We ran SevenNet-l3i5 (machine-learned potential) on Hf2Ta2NbC5 (R-3m) (+1% biaxial strain in the (0001) plane) and found that its volume per atom is 11.9 Å³ per atom.

When Zn$_{2}$MgTe$_{3}$ (P6$_{3}$mc, No. 186) is calculated with MACE-MPA-0 (machine-learned potential), the volume per atom is 31.5 Å³ per atom.

We ran DFT-PBE on PtNi2Cu4 (R3m) and found that its volume per atom is 12.4 Å³ per atom.

We ran WC on ScYN$_{2}$ (P4/mmm, No. 123) and found that its volume per atom is 12.9 Å³ per atom.

We ran DFT-PBE on AgTi (P-6m2, No. 187) and found that its volume per atom is 17.3 Å³ per atom. In the lab, AgTi (P4/mmm) shows a volume of 17.17 Å³/atom (diffraction).

When Ba2ZnMoO6 (Fm-3m) (at 4 GPa) is calculated with DFT-PBE, the volume per atom is 13.4 Å³ per atom.

When Ta$_{2}$WTi (C2/c, No. 15) is calculated with DFT-PBE, the volume per atom is 17.3 Å³ per atom.

When Zn4SSeTe2 (Cm, monoclinic) is calculated with DFT-PBEsol, the volume per atom is 24.3 Å³ per atom.

When MgO (F-43m, No. 216) is calculated with AM05, the volume per atom is 12.1 Å³ per atom. In experiments on MgO (Fm-3m), the volume is 9.34 Å³/atom (296 K, diffraction).

We ran PET-OMat-S (machine-learned potential) on SnZnCu$_{2}$S$_{4}$ (I-4, No. 82) (-0.8% biaxial strain in the (001) plane) and found that its volume per atom is 20.2 Å³ per atom. Experiment gives unstrained SnZnCu2S4 (I-4) a volume of 20.02 Å³/atom (293 K, diffraction).

When Al$_{2}$LuYO$_{6}$ (P-3m1, No. 164) is calculated with SCAN, the volume per atom is 11.5 Å³ per atom.

When MnZn3 (R-3m) is calculated with DFT (LDA) (remark: not the ground state; doubtful), the volume per atom is 12.2 Å³ per atom. Measurements on MnZn3 (Pm-3m) find a volume of 14.38 Å³/atom (diffraction).

We ran SevenNet-l3i5+D3(BJ) (machine-learned potential) on Si$_{2}$COS (Cc, No. 9) and found that its volume per atom is 15.7 Å³ per atom.

We ran DFT-PBEsol on ThNi5 (P6/mmm) (+0.75% biaxial strain in the (0001) plane) and found that its volume per atom is 13.6 Å³ per atom. As measured, unstrained ThNi5 (P6/mmm) has a volume of 13.96 Å³/atom (diffraction).

When Nb$_{3}$Ta$_{3}$Ge$_{2}$ (R32, No. 155) (+1.5% uniaxial strain along [0001]) is calculated with PET-OMAD-S (machine-learned potential), the volume per atom is 16.8 Å³ per atom.

When orthorhombic PVO$_{4}$ (Cmcm, No. 63) (-0.75% biaxial strain in the (001) plane) is calculated with DFT-PBEsol, the volume per atom is 10.6 Å³ per atom. In experiments on unstrained PVO4 (Cmcm), the volume is 10.65 Å³/atom (diffraction).